Benchmark for Pb2V3O9 (P1)

Volume: calculated: r²SCAN+U 13.64 Å³/atom | experiment: 13.55 Å³/atom (293 K, diffraction)